DFT results

At the rVV10 level, ordered SbSeI0.75Cl0.25 (Cm) shows a mean atomic volume of 32.7 Å³/atom.

According to rVV10, Zn2SCl2 (P-3m1) has a mean atomic volume of 19.8 Å³/atom.

According to hybrid DFT (HSE06), Ga2AlAs3 (F222) has a mean atomic volume of 18.6 Å³/atom.

According to DFT-PBEsol, TeO2 (Fdd2) (under an applied pressure of 10 GPa) has a mean atomic volume of 12.9 Å³/atom. As measured, TeO2 (P41212) at ambient pressure has a volume of 14.70 Å³/atom (diffraction).

According to hybrid DFT (HSE06), LaAgOSe (P4/nmm) has a mean atomic volume of 20.0 Å³/atom.

According to r2SCAN+D3(BJ), Y2ZrN3 (P-3m1) (under an applied pressure of 8 GPa) has a mean atomic volume of 13.0 Å³/atom.

According to hybrid DFT (HSE06), NbRu2Al (Fm-3m) has a mean atomic volume of 14.4 Å³/atom. As measured, it has a volume of 14.43 Å³/atom (diffraction).

According to r2SCAN+rVV10, CdSnBr4 (C2/m) has a mean atomic volume of 31.4 Å³/atom.

According to DFT-PBEsol, Cu3N (Pm-3m) has a mean atomic volume of 13.4 Å³/atom. Measurements on it find a volume of 13.87 Å³/atom (diffraction).

According to DFT (r2SCAN), Hf2SiO (P63/mmc) (+0.5% biaxial strain in the (0001) plane) has a mean atomic volume of 14.6 Å³/atom.

At the DFT (r2SCAN) level, HfNb2AlC4 (Pmmm) shows a mean atomic volume of 11.2 Å³/atom.

According to MS1, Ti2Cu3Ag (P-6m2) has a mean atomic volume of 13.9 Å³/atom.

According to B3PW91, ordered Cs0.75Na0.25Au (Pm-3m) has a mean atomic volume of 47.3 Å³/atom.

At the DFT-PBEsol level, NbV3Ni8 (Immm) ((001) biaxial strain, ε = +0.5%) shows a mean atomic volume of 11.7 Å³/atom.

At the HSEsol level, Al3B2P3As2 (R3m) (-0.75% biaxial strain in the (0001) plane) shows a mean atomic volume of 17.2 Å³/atom.

At the DFT-PBEsol level, InAl6Sb3As4 (C2/m) shows a mean atomic volume of 20.8 Å³/atom.

At the hybrid DFT (HSE06) level, Ba2AlTaO6 (Fm-3m) shows a mean atomic volume of 12.6 Å³/atom.

At the DFT-PBEsol level, Sn2GeSi5 (P3m1) (+0.8% biaxial strain in the (0001) plane) shows a mean atomic volume of 24.0 Å³/atom.

At the DFT (r2SCAN) level, CoNi2 (I4/mmm) shows a mean atomic volume of 10.6 Å³/atom.

At the DFT-PBEsol level, chalcopyrite CuGaTe2 (-0.75% [001] uniaxial strain) shows a mean atomic volume of 26.7 Å³/atom.

According to hybrid DFT (HSE06), Pd5Sn7 (I4mm) has a mean atomic volume of 20.9 Å³/atom.

At the revTPSS level, Ti3ZnN (Pm-3m) shows a mean atomic volume of 13.6 Å³/atom.

According to SCAN, BaMgO2 (P4/nmm) has a mean atomic volume of 15.0 Å³/atom.

At the EAM (force field) level, MoCu (P2_1/m) shows a mean atomic volume of 14.7 Å³/atom.